Computed values

- O6SnSr2Zr (space group I4/m): PBE volume 14 Å³/atom
- B2FeNi (space group P2_1/m), [100] axis strained uniaxially by +0.75%: PBEsol volume 8 Å³/atom
- Ga4Al2N3P3 (space group P3m1): SevenNet-l3i5 (machine-learned potential) volume 16 Å³/atom
- AlAs2In2N (space group Imm2): PBEsol volume 21 Å³/atom
- CuSe2 (space group Pnnm), +0.8% biaxial strain in the (001) plane: PET-MAD-S 1.6 (machine-learned potential) volume 20 Å³/atom [measured: unstrained CuSe2 (Pnnm): volume = 19.43 Å³/atom (diffraction)]
- LaSnZn (space group Ima2), [010] axis strained uniaxially by -1.6%: PET-MAD-S 1.6 (machine-learned potential) volume 26 Å³/atom
- GePbSSe (space group Pm), ε_biax = -1.2% in the (001) plane: rev-vdW-DF2 volume 25 Å³/atom
- ZrHfMoSi6 (space group P2): MACE-MPA-0 (machine-learned potential) volume 15 Å³/atom
- GaInSe2 (space group P6_3mc): PBE+D3(BJ) volume 27 Å³/atom
- In2Ga2SSe3 (space group P3m1): PBE+D3(BJ) volume 26 Å³/atom
- HfSe2Te2W (space group P-6m2): PBE+D3(BJ) volume 23 Å³/atom
- Al2Ga2N3P (space group Fmm2): PBE volume 13 Å³/atom
- GePt3Si3Ti (space group Pm): PET-MAD-S 1.6 (machine-learned potential) volume 16 Å³/atom
- GeO8Si3 (space group P321), P321 chemical order, 50% hetero-pairs: rigid-ion Morse (force field) volume 18 Å³/atom
- Fe7NiPt8 (space group Cmmm), at 8 GPa: PBEsol volume 13 Å³/atom
- AsLi6P (space group P4/mmm): PBEsol volume 14 Å³/atom